DFT results

SevenNet-l3i5 (machine-learned potential) run on titanium platinum nickel silicide (Ti2PtNiSi2) (Pmn2_1), +0.75% biaxial strain in the (010) plane finished: V/N = 14.3 Å³/atom
DFT (r2SCAN) run on ZrGeO4 (I-4m2), +1.5% biaxial strain in the (110) plane finished: V/N = 12.6 Å³/atom; vs experiment: unstrained ZrGeO4 (I41/a): volume = 10.41 Å³/atom (diffraction)
SevenNet-l3i5 (machine-learned potential) run on Sr2SeSO2 (R3m) finished: bulk modulus K = 40 GPa
PBE0@PBE run on zinc indium oxide (Zn2In2O5) (P6_3/mmc), +3% biaxial strain in the (0001) plane finished: calculated direct band gap = 3.160 eV
DFT (LDA) run on Ge4SSe2Te (Pm), -0.75% uniaxial strain along [010] finished: direction-averaged hole mass m_h (harmonic mean) = 0.297 m_e
DFT-PBEsol run on Ni5Cu3Al4 (P3m1), at 10 GPa finished: DOS near E_F (about ±0.4 eV) = 0.462 states/eV per atom
DFT-PBE run on niobium tungsten oxide (Nb3WO8) (C2/m), +0.75% uniaxial strain along [010] (remark: doubtful: the average over energy may be far from the value at the Fermi level itself, and can even change the other way) finished: DOS near E_F (about ±0.4 eV) = 0.473 states/eV per atom
hybrid DFT (HSE06) run on SiO2 (C2/c), -4.5% uniaxial strain along [010] finished: calculated band gap E_g = 7.62 eV; vs experiment: unstrained SiO2 (phase not stated): band gap = 9.0 eV (300 K)
DFT-PBE run on SnGeSi6 (Cm), +1.6% biaxial strain in the (010) plane, other dimensions held finished: average distance from each atom to its closest neighbor = 2.429 Å, smallest first-neighbour distance of germanium = 2.419 Å, longest Ge bond length in the first coordination shell = 2.488 Å
PET-OMat-S+D3(BJ) (machine-learned potential) run on defect chalcopyrite CdGa2Se4 (I-4), -2% biaxial strain in the (001) plane finished: total energy per atom referenced to zero strain = 2.776 meV/atom, mean in-plane normal stress in the tension-positive convention = -0.893 GPa
rev-vdW-DF2 run on Mn2PI (P3m1) (remark: not the ground state) finished: DOS near E_F (about ±0.2 eV) = 1.140 states/eV per atom, mean Fermi speed = 1.429 10⁵ m/s, spin polarization ratio near the Fermi energy = -68.33 %, largest atomic spin magnetic moment = 4.102 μ_B
optB86b-vdW run on intermetallic Sc2Nb2AuAg (P1), P1 order (remark: doubtful: it includes the strain energy of another functional's geometry) finished: ΔE vs. Cm order = -0.038 meV/atom